HSE gives Ce substituting for W in Ba3W2O9 [R-3c] (1 in 4) a computed largest eigenvalue gap in the neighborhood of the Fermi level of 3.027 eV, a computed HOMO-LUMO gap of 1.306 eV, a cell spin magnetic moment of 2 μB and a maximum atom-resolved spin moment of 0.444 μB.
HSE gives a neutral phosphorus-on-antimony antisite (site 2 of 2) in In$_{2}$PSb [P1, triclinic] (36 atoms/cell) a computed largest eigenvalue gap in the neighborhood of the Fermi level of 0.503 eV and a computed HOMO-LUMO gap of 0.503 eV.
As measured, undoped HfO2 (monoclinic, P21/c) has a band gap of 5.7 eV. GGA-PBEsol gives a magnesium-for-hafnium substitution in cotunnite HfO$_{2}$ [Pnma, orthorhombic] (substituted fraction x = 1/8) (remark: doubtful: the moment doesn't fit the electron count, so bands are partly filled on this k-mesh) a computed largest eigenvalue gap in the neighborhood of the Fermi level of 3.613 eV and a computed HOMO-LUMO gap of 0.000 eV.
r2SCAN+rVV10 predicts that a neutral oxygen interstitial in In$_{4}$Al$_{3}$Sb$_{7}$ [Cm, monoclinic] (42 atoms/cell) has a computed largest eigenvalue gap in the neighborhood of the Fermi level of 0.328 eV and a computed HOMO-LUMO gap of 0.328 eV.
GGA-PBEsol predicts that SrVP$_{2}$O$_{8}$ [C2/m, monoclinic] has a computed largest eigenvalue gap in the neighborhood of the Fermi level of 1.391 eV and a computed HOMO-LUMO gap of 0.000 eV.
DD-RSH-CAM gives a neutral Cl-on-Br antisite in Sr3AsClBr2 [P4/mmm] (28-atom cell) a computed largest eigenvalue gap in the neighborhood of the Fermi level of 2.865 eV and a computed HOMO-LUMO gap of 2.865 eV.
HSE gives a neutral native sulfur interstitial in Cd$_{5}$ZnS$_{2}$Se$_{4}$ [Cm, monoclinic] (36 atoms/cell) a computed largest eigenvalue gap in the neighborhood of the Fermi level of 1.559 eV and a computed HOMO-LUMO gap of 1.559 eV.
LDA predicts that a neutral fluorine monovacancy in LiBrF$_{4}$ [I$\bar{4}$, tetragonal] (48 atoms/cell) (remark: doubtful) has a computed largest eigenvalue gap in the neighborhood of the Fermi level of 1.487 eV.
As measured, undoped Zn2SiO4 (willemite, R-3) has a band gap of 5.4 eV. DD-r2SCANH gives Cr substituting for Si in Zn2SiO4 [I-42d] (1 in 4) a computed largest eigenvalue gap in the neighborhood of the Fermi level of 5.566 eV, a computed HOMO-LUMO gap of 5.566 eV, a cell spin magnetic moment of 2 μB and a maximum atom-resolved spin moment of 1.708 μB.
HSE predicts that a neutral O interstitial in BaSrSe2O6 [R-3] (30-atom cell) has a computed largest eigenvalue gap in the neighborhood of the Fermi level of 5.335 eV and a computed HOMO-LUMO gap of 5.335 eV.
HSE gives a bismuth-for-lead substitution in Sr$_{2}$CaPbSe$_{4}$ [P2/m, monoclinic] (substituted fraction x = 1/4) a computed largest eigenvalue gap in the neighborhood of the Fermi level of 2.383 eV and a computed HOMO-LUMO gap of 0.000 eV.
When In0.75Ga0.25P (P63mc) is measured, the band gap is 1.6 eV (nanostructure, 10 K, photoluminescence assigned to band-to-band emission). HSE gives a neutral phosphorus-on-indium antisite (site 2 of 3) in In$_{3}$GaP$_{4}$ [I2$_{1}$2$_{1}$2$_{1}$, orthorhombic] (32 atoms/cell) a computed largest eigenvalue gap in the neighborhood of the Fermi level of 0.509 eV, a computed HOMO-LUMO gap of 0.000 eV and a maximum atom-resolved spin moment of 0.035 μB.
DD-r2SCANH gives NiV$_{2}$F$_{12}$ [P$\bar{1}$, triclinic] a computed largest eigenvalue gap in the neighborhood of the Fermi level of 4.404 eV, a computed HOMO-LUMO gap of 4.404 eV and a maximum atom-resolved spin moment of 1.824 μB.
r2SCANh predicts that a neutral phosphorus-on-arsenic antisite in CaMg$_{2}$PAs [P3m1, trigonal] (45 atoms/cell) has a computed largest eigenvalue gap in the neighborhood of the Fermi level of 2.224 eV and a computed HOMO-LUMO gap of 2.224 eV.
As measured, undoped In3PAs2 (alloy, F-43m) has a band gap of 0.7 eV (0 K, transmission edge and photoluminescence). HSE predicts that a germanium-for-phosphorus substitution (site 1 of 2) in In$_{3}$PAs$_{2}$ [Pm, monoclinic] (substituted fraction x = 1/4) has a computed largest eigenvalue gap in the neighborhood of the Fermi level of 0.212 eV and a computed HOMO-LUMO gap of 0.000 eV.
HSE gives a neutral titanium-on-ruthenium antisite in TiRuAl$_{2}$ [F$\bar{4}$3m, cubic] (32 atoms/cell) (remark: doubtful: the moment doesn't fit the electron count, so bands are partly filled on this k-mesh) a computed largest eigenvalue gap in the neighborhood of the Fermi level of 0.347 eV, a computed HOMO-LUMO gap of 0.000 eV, a cell spin magnetic moment of 3.5 μB and a maximum atom-resolved spin moment of 1.278 μB.
DSH predicts that a mercury-for-sodium substitution in juangodoyite Na$_{2}$CuC$_{2}$O$_{6}$ (substituted fraction x = 1/8) (remark: doubtful) has a computed largest eigenvalue gap in the neighborhood of the Fermi level of 2.648 eV.
HSE predicts that a hafnium-for-zirconium substitution in Rb$_{2}$ZrCl$_{2}$I$_{4}$ [C2/m, monoclinic] (substituted fraction x = 1/4) has a computed largest eigenvalue gap in the neighborhood of the Fermi level of 2.954 eV and a computed HOMO-LUMO gap of 2.954 eV.
Experimentally, undoped Ta2O5 (phase not stated) has a band gap of 3.9 eV. DD-RSH-CAM predicts that As substituting for Ta in Ta2O5 [Cmmm] (1 in 12) has a computed largest eigenvalue gap in the neighborhood of the Fermi level of 4.847 eV and a computed HOMO-LUMO gap of 4.847 eV.
r2SCAN0 predicts that a neutral carbon monovacancy in Y$_{2}$CI$_{2}$ [R$\bar{3}$m, rhombohedral] (35 atoms/cell) (remark: doubtful: the k-mesh, or the interpolation on it, may be too coarse) has a computed largest eigenvalue gap in the neighborhood of the Fermi level of 1.333 eV, a computed HOMO-LUMO gap of 1.333 eV, a cell spin magnetic moment of 2 μB and a maximum atom-resolved spin moment of 0.143 μB.
HSE gives a strontium-for-sodium substitution in CsRbNa$_{2}$Se$_{2}$ [P4mm, tetragonal] (substituted fraction x = 1/8) a computed largest eigenvalue gap in the neighborhood of the Fermi level of 2.647 eV and a computed HOMO-LUMO gap of 0.000 eV.
evGW0@r2SCAN predicts that a neutral Sc-on-In antisite (site 2 of 3) in Sc3In3AlN7 [R3m] (42-atom cell) has a computed largest eigenvalue gap in the neighborhood of the Fermi level of 2.247 eV and a computed HOMO-LUMO gap of 2.247 eV.
HSE predicts that a lead-for-copper substitution in MgCu$_{2}$GeTe$_{4}$ [I$\bar{4}$2m, tetragonal] (substituted fraction x = 1/10) has a computed largest eigenvalue gap in the neighborhood of the Fermi level of 0.748 eV and a computed HOMO-LUMO gap of 0.000 eV.
GGA-PBEsol predicts that a neutral manganese-on-zinc antisite in ZnMnSiO$_{5}$ [P$\bar{1}$, triclinic] (32 atoms/cell) (remark: not the ground state) has a computed largest eigenvalue gap in the neighborhood of the Fermi level of 0.443 eV and a computed HOMO-LUMO gap of 0.443 eV.
r2SCAN+D4 gives In2GaBP4 [Pm] a computed largest eigenvalue gap in the neighborhood of the Fermi level of 0.501 eV and a computed HOMO-LUMO gap of 0.501 eV.
HSE predicts that a carbon-for-germanium substitution in MgLa$_{2}$GeO$_{6}$ [R$\bar{3}$, rhombohedral] (substituted fraction x = 1/4) has a computed largest eigenvalue gap in the neighborhood of the Fermi level of 5.522 eV and a computed HOMO-LUMO gap of 5.522 eV.
r²SCAN gives a neutral cobalt monovacancy (7-fold site) in Nb$_{4}$Co$_{5}$Sb$_{5}$ [I$\bar{4}$, tetragonal] (28 atoms/cell) a computed largest eigenvalue gap in the neighborhood of the Fermi level of 0.746 eV and a computed HOMO-LUMO gap of 0.000 eV.
GGA-PBEsol gives a germanium-for-gallium substitution in GaAl$_{2}$P$_{3}$ [P31m, trigonal] (substituted fraction x = 1/6) a computed largest eigenvalue gap in the neighborhood of the Fermi level of 1.076 eV and a computed HOMO-LUMO gap of 0.000 eV.
HSE gives a carbon-for-germanium substitution in GeSi$_{3}$ [Cmcm, orthorhombic] (+2.4% (010) epitaxial strain, dopant fraction 1/8) a computed largest eigenvalue gap in the neighborhood of the Fermi level of 0.287 eV and a computed HOMO-LUMO gap of 0.287 eV.
r2SCAN+D4 predicts that a neutral selenium monovacancy (site 2 of 7) in In$_{8}$Se$_{7}$S [P3m1, trigonal] (48 atoms/cell) has a computed largest eigenvalue gap in the neighborhood of the Fermi level of 0.713 eV and a computed HOMO-LUMO gap of 0.713 eV.
r2SCAN+D3(BJ)-ATM gives ZrTiSi$_{2}$O$_{8}$ [Cm, monoclinic] a computed largest eigenvalue gap in the neighborhood of the Fermi level of 3.559 eV and a computed HOMO-LUMO gap of 3.559 eV.
When V2O5 (Pmmn) is measured, the band gap is 2.2 eV. LC-ωPBE gives B-V2O5 [C2/c] a computed largest eigenvalue gap in the neighborhood of the Fermi level of 8.248 eV and a computed HOMO-LUMO gap of 8.248 eV.